At the r²SCAN level, BaBi2O6 (P-31m, No. 162) shows a theoretical energy gap of 1.92 eV. When BaBi2O6 (P-31m) is measured, the band gap is 2.6 eV (powder, 295 K, diffuse reflectance).
At the HSE level, Ge2Sc (Fmmm) shows a theoretical energy gap of 0.00 eV. In experiments on Ge2Sc (Cmcm), the band gap is 0 eV (a metal, no gap).
According to HSE, Cu2SnSb (P-6m2, No. 187) has a theoretical energy gap of 0.00 eV.
At the r2SCAN+SOC level, In5P2AsBi2 (R3m) shows a theoretical energy gap of 0.00 eV.
At the TASK level, MgZn2In2O6 (R3m) shows a theoretical energy gap of 2.42 eV.
At the LMBJ level, 2H-MoTe2 (P63/mmc, No. 194) shows a theoretical energy gap of 0.88 eV. As measured, it has a band gap of 1.0 eV (2H).
According to DSH, Rb2Na2MgZn3As4 (Fmm2, No. 42) (at 3 GPa) has a theoretical energy gap of 1.38 eV.
According to RS-DDH, CaAg2SnSe4 (I-4) has a theoretical energy gap of 1.63 eV.
According to HSE, Y2Sc2AlN5 (R3m) (-1% uniaxial strain along [1-100]) has a theoretical energy gap of 1.08 eV.
At the r2SCANh level, PbO (Pnma, No. 62) shows a theoretical energy gap of 2.63 eV. Experiment gives PbO (tetragonal alpha-PbO (litharge), P4/nmm) a band gap of 1.8 eV (single crystal, reflectivity).
At the SCAN0 level, Cs2SnCl4I2 (I4/mmm, No. 139) shows a theoretical energy gap of 3.37 eV.
At the SCAN+rVV10 level, Hf2GaN (P63/mmc, No. 194) shows a theoretical energy gap of 0.00 eV.
According to N12-SX, La6AlInC2 (Fm-3m, No. 225) has a theoretical energy gap of 0.00 eV.
According to HSE, NbMoSi (Fmmm, No. 69) has a theoretical energy gap of 0.00 eV.
According to LC-ωPBE, CaYAsS (R3m, No. 160) has a theoretical energy gap of 5.19 eV.
According to HSE, ZrPdAl2 (Cmcm, No. 63) has a theoretical energy gap of 0.00 eV.